DFT results

[mBEEF] alpha-quartz GeO2 in P3121, Mo substituting for Ge, 1 in 9: calculated largest energy gap near the Fermi level = 2.892 eV, calculated ε(lowest unoccupied) − ε(highest occupied) = 1.000 eV; vs measured: undoped GeO2 (hexagonal, quartz type, P3121): band gap = 6.6 eV
[MACE-MPA-0 (machine-learned potential)] orthorhombic V₃B₂ in #63 (remark: doubtful: it relaxed to a cell whose proportions differ from the given one's by over 8%): volume per atom = 10.3 Å³/atom; vs measured: V3B2 (P4/mbm): volume = 10.02 Å³/atom (diffraction)
[DFT-PBEsol] orthorhombic La₃Pd in #62: Debye characteristic temperature from elastic data = 158.1 K
[r²SCAN+D3(BJ)] Mg2C3 in Pnnm, Ag substituting for Mg, 1 in 16: calculated largest energy gap near the Fermi level = 1.548 eV, calculated ε(lowest unoccupied) − ε(highest occupied) = 0.016 eV
[vdW-DF-C09] La2Ir2RuNi in C2/m (remark: doubtful: it includes the strain energy of another functional's geometry): enthalpy of formation = -0.49 eV per atom
[WC] tetragonal WMoSn in #139, Mn_Mo, substituted fraction x = 1/10: DOS within ~0.4 eV of EF = 0.436 states/eV per atom
[DFT-r2SCAN] chalcopyrite AgAlSe₂ in #122, Bi_Ag, substituted fraction x = 1/8: lattice constant a = 6.096 Å, lattice constant c = 10.78 Å, relative variation of the volume per atom = 1.887 %
[DFT-r2SCAN] rhombohedral AgSnBi (112̄0) in #166, film thickness 9.0 Å: specific surface energy = 0.53 J/m^2
[DFT-HSE06] Ga7AlAs8 in Cm, neutral As-on-Ga antisite (site 3 of 7), 48-atom cell, from the pure elements (remark: doubtful: it includes the strain energy of another functional's geometry): formation energy E_f = 2.68 eV
[rigid-ion Morse (force field)] MgO in P63mc, (10-10) surface, 11.3 Å film: specific surface energy = 1.34 J/m^2; vs measured: MgO (phase not stated): surface energy = 1.2 J/m² (single crystal, 77 K, approximate mean effective surface energy to initiate cleavage, pre-cracked and tested at -196 C, double-cantilever beam cleavage)
[GW (G₀W₀@HSE06)] tetragonal K₂HgSnTe₄ in #121: calculated electronic band gap = 1.66 eV
[DFT-HSE06] orthorhombic Ca₆PdAu₅ in #65 (remark: doubtful: it includes the strain energy of another functional's geometry): enthalpy of formation = -0.72 eV per atom
[MACE-MPA-0 (machine-learned potential)] rhombohedral PtAg₃ in #166: Hill shear modulus = 37.84 GPa, VRH-averaged elastic modulus E = 102.5 GPa, c11 = 196.4 GPa, c12 = 93.43 GPa, c13 = 74.32 GPa, c33 = 180.1 GPa
[DFT-PBEsol] monoclinic HgZn₂Se₃ in #9: enthalpy of formation = -0.51 eV per atom
[DFT-r2SCAN] hexagonal Ag₃Al (112̄0) in #187, film thickness 8.7 Å: specific surface energy = 1.10 J/m^2
[DFT-PBEsol] U2Ir2In in P4/mbm, (100) surface, 3.8 Å film: mean NN distance = 2.637 Å, extent of the slab's atomic coordinates along the surface normal = 2.215 Å, smallest interatomic separation = 2.627 Å
[DFT-HSE06] CeRu2P2 in I4/mmm, (100) surface, 8.0 Å film: vacuum work function = 3.81 eV
[LAK] low-cristobalite AlPO₄ in #20: calculated lowest direct band-gap energy E_dir = 5.998 eV
[DFT-HSE06] cubic IrNi₇ in #225: DOS within ~0.4 eV of EF = 0.343 states/eV per atom, spin polarisation near the Fermi level = -40.72 %, largest local magnetic moment (spin contribution) = 1.142 μB
[DFT-HSE06] tetragonal Pb₄CdS₃Se₂ (100) in #107, film thickness 4.2 Å: EA = 3.06 eV
[TASK] monoclinic Pt₅PdSe₁₂ in #12: DOS within ~0.4 eV of EF = 0.134 states/eV per atom
[DFT-r2SCAN] monoclinic SrTeO₃ in #14, P_O (site 3 of 3), substituted fraction x = 1/24: calculated largest energy gap near the Fermi level = 1.841 eV, calculated ε(lowest unoccupied) − ε(highest occupied) = 1.000 eV
[DFT-HSE06] cubic TiV₂Ir in #216: calculated electronic band gap = 0.00 eV
[DFT-PBEsol] orthorhombic KGaH₂ (001) in #63, film thickness 9.0 Å: specific surface energy = 0.55 J/m^2